First-principles data

Crystal	Space group	Functional	Remark	Formation energy from the elements [eV/atom]	experiment
Mo2TiTa	Cmmm	GGA-PBEsol	-	-0.08	-
Rb2MgZnF6	Fm-3m	GGA-PBEsol	-	-2.92	-
Pt2HfSi2	I4/mmm	HSE06	-	-0.86	-
CuZnHf2	P4/mmm	WC	-	-0.15	-
CaKBN2	I-4m2	PET-OMAD-S (machine-learned potential)	-	-0.76	-
Hg2ZnS3	Cc	SOGGA	doubtful: it includes the strain energy of another functional's geometry	-0.36	-
Zn4MgSe5	I-4m2	GGA-PBEsol	-	-0.77	-
Ni2SrSi2	I4/mmm	WC	doubtful: it includes the strain energy of another functional's geometry	-0.59	-
MgAg2GeSe2Te2	C2	r²SCAN	-	-0.42	-
Zn3Rh2IrZr3	P-62m	r²SCAN	-	-0.67	-
HfNb2Mo3N6	P312	r2SCAN-L	-	-0.91	-
PtY	P63/mmc	r²SCAN	-	-1.32	PtY (Pnma): formation enthalpy = -208 kJ/mol (powder, direct synthesis calorimetry at 1473 K)
Fr2Ag3I2Br3	C2/m	r2SCAN+SOC	-	-1.09	-
VTe2	P-3m1	rVV10	-	-0.24	-
BaSi4O9	P-6c2	SOGGA11	doubtful: it includes the strain energy of another functional's geometry	-2.56	-
Au2GeS3	Cmc21	r²SCAN	-	-0.24	-
Ga3InSb4	Pm	SG4	-	-0.04	-
Ga4PN3	R3m	GGA-PBEsol	-	-0.34	-
InPd2Sr	R-3m	MACE-MPA-0 (machine-learned potential)	-	-0.64	-
Al3Ga2P2As3	R3m	rSCAN	-	-0.60	-
half-Heusler MgNaP	F-43m	PET-OMat-S (machine-learned potential)	-	-0.53	-
ReMoS3Te	P3m1	GGA-PBEsol	doubtful: it includes the strain energy of another functional's geometry	-0.53	-
Mg2Ni3Si	R-3m	GGA-PBEsol	-	-0.49	-
Al2GaIn2Sb5	R3m	GGA-PBEsol	-	-0.08	-
Cu6PdRh	P4/mmm	r²SCAN	-	-0.03	-
Ca2Pd3As	R-3m	optB88-vdW	doubtful: it includes the strain energy of another functional's geometry	-0.81	-
CdMgSrH6	P312	r²SCAN	-	-0.20	-
Ga2Se2S3	C2/m	HSE06+D3(BJ)	-	-0.50	-
MgHgO2	R-3m	AM05	-	-1.50	-
In2As2STe5	R3m	BEEF-vdW	-	-0.14	-
Sn2Cd2PAs3	C2	PET-OMat-S+D3(BJ) (machine-learned potential)	-	-0.06	-
Al3GaAsSb3	Pmm2	GGA-PBEsol	-	-0.16	-